Simulation summary

Task: estimate the r2SCAN+SOC result for GaZnIr₂ (P4/mmm, No. 123) (on the lattice of Ir2ZnAl).
Answer: density of states within about 0.2 eV of the Fermi energy 0.227 states/eV per atom and average electron speed at the Fermi level 9.207 10⁵ m/s

Task: estimate the r2SCAN meta-GGA result for SnSiGe2 (P3m1) (+4.5% uniaxial strain along [1-100], other dimensions held).
Answer: lowest Γ-point phonon frequency excluding acoustic modes (imaginary reported as negative) 36.07 cm-1

Q: What does r2SCAN+SOC give for Pd₂Zr₂Ca (I4/mmm, No. 139)?
A: The formation energy from the elements is -0.43 eV per atom.

Q: What does HSE06 hybrid DFT give for Pb₃Si₄Ge₇ (R3m, No. 160)?
A: The density of states within about 0.4 eV of the Fermi energy is 0.091 states/eV per atom.

Task: estimate the r2SCAN meta-GGA result for InGa3N4 (R3m) (+1.5% shear strain between [1-100] and [11-20]) (remark: without LO-TO splitting).
Answer: highest phonon wavenumber at q = 0 (without LO–TO splitting) 729 cm-1

Q: What does PET-MAD-S 1.6 (machine-learned potential) give for Mg₃GeN₃ (R-3, No. 148)?
A: The c44 is 53.79 GPa, the ν_VRH is 0.099, the isotropic aggregate VP is 6.396 km s⁻¹, the S-wave velocity of the polycrystalline material is 4.266 km s⁻¹ and the ΘD (elastic) is 588.2 K.

Q: What does MS-PBEl give for BiCuSrF (P4/nmm, No. 129)?
A: The formation energy from the elements is -1.56 eV per atom.

Q: What does BLYP give for CdAg₂GeSe₂Te₂ (C2, No. 5)?
A: The atomic volume is 32.4 Å³/atom.

Task: estimate the DFT-LDA result for IrPd (P-6m2).
Answer: atomic volume 14.0 Å³/atom

Task: estimate the LDA+U result for AgCuGa2O4 (P-6m2) (-3.6% biaxial strain in the (0001) plane).
Answer: lowest Γ-point phonon frequency excluding acoustic modes (imaginary reported as negative) 39.74 cm-1

Task: estimate the DFT (PBEsol) result for half-Heusler SnIrTa.
Answer: bulk modulus K 200 GPa

Q: What does GFN1-xTB (tight binding) give for B4P2AsSb (P-4m2) (-3% uniaxial strain along [001])?
A: The total energy per atom referenced to zero strain is 8.343 meV atom⁻¹ and the uniaxial tensile stress (negative in compression) is -6.584 GPa.

Measurements on Ca2NH (Fd-3m) find a volume of 16.28 Å³/atom (293 K, diffraction).
Task: estimate the PET-MAD-S 1.6 (machine-learned potential) result for Ca2NH (P-3m1).
Answer: atomic volume 16.2 Å³/atom

Task: estimate the DFT (PBEsol) result for Au₃RhV₄ (I4/mmm, No. 139) (remark: without LO-TO splitting).
Answer: highest phonon wavenumber at q = 0 (without LO–TO splitting) 256 cm-1

Task: estimate the DFT (PBEsol) result for Ba2H3Cl (P-3m1).
Answer: lowest Γ-point phonon frequency excluding acoustic modes (imaginary reported as negative) 72.74 cm-1, ⟨ε∞⟩ 4.460, long-wavelength refractive index n∞ averaged over polarisation directions 2.112 and linear birefringence (e-ray index minus o-ray index) -0.161

Q: What does r2SCAN+SOC give for SnAuPd₄ (C2/m, No. 12) (-0.75% uniaxial strain along [001])?
A: The density of states within about 0.2 eV of the Fermi energy is 0.392 states/eV per atom, the total energy per atom referenced to zero strain is 0.287 meV atom⁻¹ and the uniaxial tensile stress (negative in compression) is -0.809 GPa.